Computed values

NbSn$_{2}$ (space group #70) by vdW-DF2 → density of states within about 0.4 eV of the Fermi level 0.529 states/eV per atom
CaPbZr$_{2}$O$_{6}$ (space group #38) by HSE06@PBE → calculated band gap 4.38 eV
SrPbHf2O6 (space group P4/mmm) by DFT-PBEsol → calculated band gap 3.02 eV
orthorhombic zinc germanium nitride (space group #33), ε_[010] = +3%, uniaxial by DFT-PBE → mean electron mass 0.16 m_e
KYAlTaO$_{6}$ (space group #99) by MACE-MPA-0 (machine-learned potential) → lowest optical phonon at the zone centre (negative if imaginary) -50.20 cm⁻¹
GeSiC2 (space group P-6m2), -0.5% uniaxial strain along [0001] by PBEsol+D3(BJ)-ATM → volume 13.8 Å³/atom
antifluorite potassium hexabromorhenate by CHGNet 0.3.0 (machine-learned potential) (remark: not the ground state) → volume 33.1 Å³/atom; vs experimental value: volume 31.65 Å³/atom (diffraction)
Cs2CuPBr6 (space group P4/mmm) by SevenNet-l3i5 (machine-learned potential) → energy of formation -0.95 eV/atom
NaAu2Ag2P4 (space group P-3m1) by DFT (LDA) → volume 19.9 Å³/atom
B$_{2}$NP (space group #160) by DFT (LDA) → volume 8.6 Å³/atom
NaGdTi2O6 (space group I-42m) by SevenNet-0 (machine-learned potential) → volume 11.4 Å³/atom
ordered W$_{0.5}$Mo$_{0.5}$S$_{0.75}$Se$_{1.25}$ (space group #156) by DFT (LDA) → calculated band gap 0.51 eV
Mn2SSe (space group C222) by DFT-HSE06 → largest spin moment on one atom 4.396 μB
YScAlN$_{3}$ (space group #156) by DFT-r2SCAN → volume 11.4 Å³/atom
antifluorite Mg2Sn (space group Fm-3m), +1.5% shear strain between [001] and [110] by DFT-PBE (remark: without LO-TO splitting) → top optical phonon 210 cm-1; vs experimental value: unstrained Mg2Sn (antifluorite, Fm-3m): highest zone-centre phonon 221 cm⁻¹ (ceramic, 300 K, Raman spectroscopy)
Ga$_{2}$InB$_{3}$Sb$_{6}$ (space group #146), pressure: 3 GPa by rev-vdW-DF2 → density 6.283 g/cm³, mean distance to the nearest neighbour 2.194 Å, mean distance from the Sb site to its first shell of neighbours 2.264 Å
BaPbZr$_{2}$O$_{6}$ (space group #25), +3% biaxial strain parallel to (100) by DFT-PBE (remark: doubtful) → hole mass (harmonic mean over directions) 1.808 m_e
NbSnS$_{4}$ (space group #12) by SCAN → density of states within about 0.2 eV of the Fermi level 0.407 states/eV per atom
Cr2CGe (space group P63/mmc), on the lattice of Ti2CGe by DFT-PBE → mean distance to the nearest neighbour 2.249 Å, mean distance from the Cr site to its 3 nearest neighbours 2.036 Å
MnFeNi$_{2}$ (space group #47) by PW91 → energy of formation -0.08 eV/atom
ordered PdSe$_{0.5}$S$_{1.5}$ (space group #7), +0.8% biaxial strain parallel to (001) by rev-vdW-DF2 → volume 19.8 Å³/atom
Bi$_{3}$AsSe$_{3}$Te$_{3}$, nanosheet by DFT-HSE06 → calculated band gap 1.13 eV
KMgScN$_{2}$ (space group #115) by AM05 → lowest optical phonon at the zone centre (negative if imaginary) 55.04 cm⁻¹
PbSnBr2I2 (space group R3m) by HSEsol → calculated smallest direct gap 2.732 eV